Calculated properties

Q: What does MACE-MPA-0 (machine-learned potential) give for C2 Hf1 Ta1 (#166) (-1.5% biaxial strain in the (0001) plane, other dimensions held)?
A: The energy relative to the unstrained cell is 13.62 meV/atom and the mean in-plane stress, positive in tension is -12.76 GPa.

Task: estimate the MACE-MPA-0 (machine-learned potential) result for N3 Ti1 W1 Zr1 (#156).
Answer: lowest optical phonon at the zone centre (negative if imaginary) 68.45 cm⁻¹

Q: What does PBE+U give for Eu1 Ge1 Rh1 (#198)?
A: The volume is 23.9 Å³/atom.

Task: estimate the PBE result for cubic BaZrO3 (Pm-3m) (started as Pm-3m).
Answer: lattice constant a 4.236 Å, density 6.042 g/cm³, mean distance to the nearest neighbour 2.293 Å and shortest distance from Zr to another atom 2.118 Å
When it is measured, a = 4.185 Å (cubic) and the density is 6.26 g/cm³ (cubic, theoretical (X-ray) density).

Q: What does PBEsol give for PtSe (F-43m)?
A: The volume is 22.1 Å³/atom.

Task: estimate the PET-OMat-S (machine-learned potential) result for ordered PbCdS<sub>1.5</sub>Se<sub>0.5</sub> (#156).
Answer: volume 31.8 Å³/atom

Task: estimate the r²SCAN result for Nb1 O4 Sc1 (#115) (remark: doubtful).
Answer: electron effective mass 0.68 m_e

Q: What does PBE give for Fe1 Mn1 (#221)?
A: The magnetic moment is 1.56 μB/atom.

Q: What does PBEsol give for Co5 Ni2 Pt3 (#123)?
A: The volume is 12.0 Å³/atom.

Task: estimate the PBE result for Cs2 Cu1 F4 (#139).
Answer: spin polarisation near the Fermi level -99.55 % and largest spin moment on one atom 0.712 μB

Q: What does PBE give for Mg2 Ni3 P1 (#166) (+1.5% uniaxial strain along [0001])?
A: The lattice constant a is 4.970 Å, the lattice constant c is 11.01 Å, the density is 5.406 g/cm³, the mean distance to the nearest neighbour is 2.453 Å, the shortest distance from P to its first shell of neighbours is 2.330 Å and the longest distance from P to its first shell of neighbours is 2.330 Å.
As measured, unstrained Mg2 Ni3 P1 (R-3m) has a = 4.971, c = 10.961 Å (X-ray diffraction).

Q: What does PBEsol give for Fe2 Mn1 Ni3 (#12)?
A: The volume is 10.6 Å³/atom.

Q: What does vdW-DF give for Bi1 Cu1 O1 Se1 (#129)?
A: The computed smallest direct gap is 0.334 eV.

Task: estimate the Vashishta (force field) result for In1 P1 (-1% uniaxial strain along [111]).
Answer: energy relative to the unstrained cell 0.745 meV/atom and uniaxial stress, positive in tension -0.937 GPa

Task: estimate the rSCAN result for Cr5 Fe7 Y1 (#44) (+2% biaxial strain in the (001) plane, other dimensions held) (remark: doubtful).
Answer: magnetic moment 0.75 μB/atom

Q: What does PBEsol+D3(BJ) give for ordered MgBr<sub>0.5</sub>Cl<sub>1.5</sub> (#12) (remark: doubtful: it includes the strain energy of another functional's geometry)?
A: The energy relative to the Cm order is 1.460 meV/atom.

Q: What does LDA give for MgO (Fm-3m)?
A: The density is 3.713 g/cm³, the mean distance to the nearest neighbour is 2.081 Å, the lattice constant a is 4.162 Å and the mean distance from the Mg site to its 6 nearest neighbours is 2.081 Å.
In experiments on it, the density is 3.56 g/cm³ (periclase) and a = 4.212 Å (periclase).

Q: What does vdW-DF give for Co5 Nb1 Ta2 Ti2 (#123) (+3% biaxial strain in the (110) plane)?
A: The density of states within about 0.2 eV of the Fermi level is 1.223 states/eV per atom and the mean in-plane stress, positive in tension is 3.959 GPa.

Task: estimate the PBE result for Fe1 La2 O6 Sn1 (#225) (at 10 GPa).
Answer: magnetic moment 0.40 μB/atom

Q: What does PBE give for Ge2 Ni1 Zr1 (#31)?
A: The density of states within about 0.2 eV of the Fermi level is 0.391 states/eV per atom.

Q: What does r²SCAN give for Pb1 Pt6 Sb1 (#123)?
A: The volume is 16.9 Å³/atom.

Q: What does CHGNet 0.3.0 (machine-learned potential) give for Cd4Se3S (P-43m) (-0.5% biaxial strain in the (001) plane)?
A: The energy relative to the unstrained cell is 0.080 meV/atom and the mean in-plane stress, positive in tension is -0.085 GPa.

Q: What does LDA give for C8 Si5 Zr3 (#81) (+1% biaxial strain in the (100) plane)?
A: The computed band gap is 0.29 eV.

Q: What does PBEsol give for B2 CuZr (-1.6% uniaxial strain along [110]) (remark: doubtful)?
A: The mean transverse strain is 0.654 %.